DFT results

compound; system; functional; atomic volume [A^3/atom]; expt.
rhombohedral BiFeO₃; pressurized to 1.5 GPa; PET-OMat-S (machine-learned potential); 13; BiFeO3 (R3c) at ambient pressure: volume 12.47 Å³/atom (295 K, diffraction)